Simulation summary

At the GGA-PBEsol level, ordered In0.4Ga0.6N in #160 (under +3% shear between [1-100] and [11-20]) shows a strain energy of 3.193 meV atom⁻¹ and a tangential stress of 2.578 GPa.
At the PBE+D3 level, MgCdZnO3 in #156 (uniaxial strain ∥ [0001]: +4.5%) (remark: without LO-TO splitting) shows a maximum zone-center phonon frequency (no LO-TO splitting) of 570 cm⁻¹.
At the GGA-PBEsol level, LiPtGa2 in #225 shows an average volume per atom of 14.1 Å^3/atom. Measurements on it find a volume of 13.87 Å³/atom (diffraction).
At the LAK level, ScNbO4 (scandium orthoniobate) in #65 (uniaxial strain ∥ [100]: +0.75%) shows a calculated lowest direct band-gap energy E_dir of 2.674 eV. In experiments on unstrained ScNbO4 (monoclinic wolframite-type, P2/c), the band gap is 4.8 eV (powder, UV-vis diffuse reflectance).
At the HSE06@PBE level, CdTe (cadmium(II) telluride) (+1.5% isotropic strain within the (001) plane) shows a calculated bandgap energy of 1.24 eV. As measured, unstrained CdTe (cubic, F-43m) has a band gap of 1.45 eV.
According to PBE+D3(BJ), VPt2Se4Te2 in #12 (uniaxial strain ∥ [010]: +0.8%) has a magnetization M of 0.18 μB/atom.
At the PET-MAD-S 1.6 (machine-learned potential) level, AgAl3 in #221 shows a formation energy from the elements of 0.01 eV/atom.
According to GFN1-xTB (tight binding), ordered In0.5Ga0.25Al0.25P in #156 has an elastic constant C44 of 23.90 GPa.
At the GGA-PBE level, TaW4Ru3 in #123 shows an average volume per atom of 15.6 Å^3/atom.
According to r²SCAN, Al (aluminium) has a bulk modulus B_0 of 93 GPa. As measured, it has a bulk modulus of 76 GPa (fcc).
At the SevenNet-0 (machine-learned potential) level, HfO2 (hafnium dioxide) in #87 (remark: doubtful) shows a formation energy from the elements of -3.49 eV/atom. Measurements on HfO2 (phase not stated) find a formation enthalpy of -266 kcal/mol (298 K).
At the GGA-PBEsol level, LaPb2NbO6 in #38 shows a cell parameter a of 7.984 Å, a length of lattice vector b of 6.468 Å, a c lattice constant of 6.798 Å, a mass density of 7.021 g/cm³ and an average nearest-neighbor distance ⟨d_NN⟩ of 2.066 Å.
According to GGA-PBEsol, thortveitite-type In2Ge2O7 in C2/m (+2.4% uniaxial strain along [001], other dimensions held) has an electron band mass of 0.22 mₑ.
According to HSE, Ba3Sn2 in #96 has a calculated bandgap energy of 0.85 eV.
At the RPBE level, Ni4TiSi3 in R3 shows a formation energy from the elements of -0.43 eV/atom.
At the GGA-PBEsol level, Cs2HgBiF6 in Fm-3m shows an average volume per atom of 21.9 Å^3/atom.
According to GGA-PBEsol, Fe3Pt2Ni3 in P4mm (-4.5% uniaxial strain along [110]) has a cell parameter a of 3.536 Å, a c lattice constant of 7.559 Å, a mass density of 12.91 g/cm³, an average nearest-neighbor distance ⟨d_NN⟩ of 2.445 Å, a minimum first-shell distance around Fe of 2.445 Å and a maximum distance from Fe to its first-shell neighbors of 2.692 Å.
According to MACE-MPA-0 (machine-learned potential), Sr2RuNbO6 in #123 has an elastic constant C44 of 55.47 GPa, a polycrystalline Poisson's ratio ν (Hill average) of 0.315, a polycrystalline longitudinal elastic wave velocity v_l of 6.425 km/s, a transverse wave speed c_T in a polycrystalline solid of 3.339 km/s and a Debye characteristic temperature from elastic data of 469.2 K.
At the GFN1-xTB (tight binding) level, ordered AlP0.6As0.4 in #119 shows a lowest Γ-point phonon frequency excluding acoustic modes (imaginary reported as negative) of 63.72 cm⁻¹.
According to GGA-PBE, Ba2HgGa2O6 in #166 (remark: doubtful: it includes the strain energy of another functional's geometry) has a formation energy from the elements of -1.60 eV/atom.
At the GGA-PBEsol level, YLaCo2Si2 in #99 (at a pressure of 2 GPa) shows a cell parameter a of 3.916 Å, a c lattice constant of 6.891 Å, a mass density of 6.313 g/cm³, an average nearest-neighbor distance ⟨d_NN⟩ of 2.503 Å, a minimum first-shell distance around Y of 2.860 Å and a maximum distance from Y to its first-shell neighbors of 3.266 Å.
According to rSCAN, NiCuSnBi in P3m1 (remark: doubtful) has a mean Fermi speed of 8.186 10⁵ m/s.
At the r²SCAN level, TaTiN in #129 shows an average volume per atom of 12.6 Å^3/atom.
At the GGA-PBE level, SiO2 (silicon dioxide) in #62 (remark: doubtful: it includes the strain energy of another functional's geometry) shows a relative energy (anatase structure taken as zero) of -44.88 meV atom⁻¹.